According to PBE, ScHfCo2 (space group Fm-3m) has a density of states within about 0.2 eV of the Fermi level of 0.466 states/eV per atom, a mean Fermi velocity of 4.830 10⁵ m/s, a spin polarisation near the Fermi level of 46.20 % and a largest spin moment on one atom of 0.803 μB.

At the r2SCAN level, a Se_Ge⁰ center (next to 2 S and 1 Se) in a sheet of ordered GeS0.5Se0.5 (32-site supercell) (remark: doubtful) shows an ionization energy of 4.4 eV.

At the PBEsol level, a V_Ga⁰ center in ordered In0.5Ga0.5N (space group P-4m2) (32-atom supercell, referenced to the pure elements) shows a defect formation energy of 7.4 eV.

According to PBEsol, NbCo2Al (space group P4/mmm) has a density of states within about 0.4 eV of the Fermi level of 0.789 states/eV per atom.

At the PBE level, a (100)-oriented Ga3Ta2 surface (space group P4/m) (16.0 Å thin film) shows a surface energy of 1.5 J/m2.

At the LDA level, Ni3Al4 (space group C2/m) (remark: doubtful: it includes the strain energy of another functional's geometry) shows an energy of formation of -0.5 eV/atom.

Experimentally, O2Ru (P42/mnm) has a volume of 10.46 Å³/atom (diffraction). According to SevenNet-l3i5 (machine-learned potential), O2Ru (space group P42/mnm) has a volume of 11 Å³/atom.

At the PBE level, a thin (100)-oriented layer of SiTi (thickness of about 11 Å, with substitution of the outermost Ti by Nb) shows a density of states within about 0.2 eV of the Fermi level of 0.597 states/eV per atom.

According to r2SCAN+D3(BJ), PtAu (space group P4/mmm) (remark: doubtful) has an energy of mixing from Pt and Au in the Fm-3m structure of 72.17 meV/atom.

At the LDA level, a freestanding sheet of ordered Sb2S1.5Te1.5 (space group Cm) (2L) (remark: doubtful) shows an ionization energy of 5.9 eV.

According to LAK, a Pd_Ru center (site 4 of 5) in RhRu9 (space group P-6m2) (doped with 11.1% palladium) has a density of states within about 0.4 eV of the Fermi level of 0.913 states/eV per atom.

At the PBE level, HfO5Te (space group Pnma) (remark: doubtful) shows an energy of formation of -1.9 eV/atom.

At the PBEsol level, a (010)-oriented ordered Mg0.5Zn0.5O surface (space group Cm) (8.2 Å thin film) shows an electron affinity of 3.7 eV.

According to PBEsol, N3TaW2 (space group R32) has an energy of formation of -0.7 eV/atom.

At the HSE06@PBE level, a neutral Ge-on-Mg antisite (site 1 of 2) in Mg4GeSiO8 (space group P3m1) (28-atom cell) shows a computed widest gap near the Fermi level of 3.257 eV and a computed gap between filled and empty levels of 3.257 eV.

According to SevenNet-l3i5 (machine-learned potential), an I_S center (site 1 of 3) in a sheet of S3Se3Sn2Ta (1 out of 9) has a substitution energy of 0.0 eV.

According to RPBE, L10 NiPd (space group P4/mmm) has a density of states within about 0.2 eV of the Fermi level of 1.678 states/eV per atom, a mean Fermi velocity of 2.740 10⁵ m/s, a spin polarisation near the Fermi level of -78.31 %, a shear modulus (Hill average) of 64.39 GPa, a Young's modulus (Hill average) of 170.1 GPa and an elastic constant C11 of 240.5 GPa.

At the r2SCAN level, a (11-20)-oriented BrKO3 surface (space group R3m) (8.9 Å thin film) shows a surface energy of 0.2 J/m2.

According to PBE, a (100)-oriented β-NaFeO2-type MgN2Si surface (10.6 Å thin film) has a mean distance to the nearest neighbour of 1.790 Å, a distance between the film's outermost nuclei of 9.055 Å and a shortest distance between two atoms of 1.650 Å.

At the PET-MAD-S 1.6+D3(BJ) (machine-learned potential) level, a neutral Si-on-Sn antisite (site 1 of 2) in SnGeSiN4 (space group Pm) (28-atom cell, from the pure elements) shows a defect formation energy of -4.3 eV.

At the PBEsol level, a neutral Al-on-In antisite (4-fold site) in In2GaAlO6 (space group Cm) (30-atom cell, from the pure elements) (remark: doubtful: it includes the strain energy of another functional's geometry) shows a defect formation energy of -3.9 eV.

When KPd2O3 (R-3m) is measured, the volume is 16.66 Å³/atom (293 K, diffraction). According to MACE-MPA-0 (machine-learned potential), KPd2O3 (space group R-3m) has a volume of 17 Å³/atom.

According to PBE, ordered Mg0.2Cd0.6Hg0.2Te (space group Imm2) has a computed band gap of 0.5 eV.

At the PBEsol level, a (001)-oriented NOTa surface (space group C2/m) (6.4 Å thin film) shows an electron affinity of 4.2 eV.